{"compound": "Ni2AlBi", "space_group": "Pmn21", "method": "RPBE", "density of states within about 0.2 eV of the Fermi level [states/eV per atom]": 0.533}
{"compound": "Cd2HgSTe2", "space_group": "Imm2", "system": "(010) surface, 8.9 Å film", "method": "SCAN", "electron affinity [eV]": 4.26}
{"compound": "tetragonal BeSnP2(110) surface", "space_group": "No. 122", "system": "7.6 Å slab", "method": "r2SCAN+D3(BJ)", "electron affinity [eV]": 4.56}
{"compound": "rhombohedral NiO", "space_group": "No. 166", "system": "neutral missing oxygen atom, cell size N_atoms = 28", "method": "vdW-DF2", "net spin moment of the cell [μB]": 0.000, "largest spin moment on one atom [μB]": 1.337}
{"compound": "tetragonal Mg4P2Se", "space_group": "No. 123", "system": "antimony at the selenium position, 1 out of 4", "method": "DFT-LDA", "density of states within about 0.4 eV of the Fermi level [states/eV per atom]": 0.490}
{"compound": "monoclinic Sn2InSbSe5", "space_group": "No. 8", "method": "DFT (PBEsol)", "volume [Å³/atom]": 26.9}
{"compound": "cubic CsO4Cl(001) surface", "system": "4.0 Å slab", "method": "r2SCAN meta-GGA", "mean distance to the nearest neighbour [Å]": 1.759, "distance between the film's outermost nuclei [Å]": 1.655, "shortest distance between two atoms [Å]": 1.449}
{"compound": "hexagonal MnBi(11-20) surface", "space_group": "No. 194", "system": "8.3 Å slab", "method": "DFT-LDA", "magnetic moment [μB/atom]": 1.65}
{"compound": "cubic Au", "space_group": "No. 225", "system": "neutral hydrogen interstitial, vs. pure elements, 27 atoms/cell", "method": "PW91", "remark": "doubtful: it includes the strain energy of another functional's geometry", "formation energy [eV]": 1.24}
{"compound": "TiMnIr2Br12", "space_group": "C2", "method": "HSE06 hybrid DFT", "remark": "doubtful: it includes the strain energy of another functional's geometry", "energy of mixing from TiIrBr6 and MnIrBr6 in the C2/c structure [meV/atom]": -50.02}
{"compound": "hexagonal GaTe", "space_group": "P63/mmc", "system": "sheet, 4 layers", "method": "PBE+D3(BJ)", "cleavage energy [J/m2]": 0.31}
{"compound": "ε-Ag3Sn", "method": "r2SCAN meta-GGA", "volume [Å³/atom]": 18.8, "experiment": "volume 18.49 Å³/atom (diffraction)"}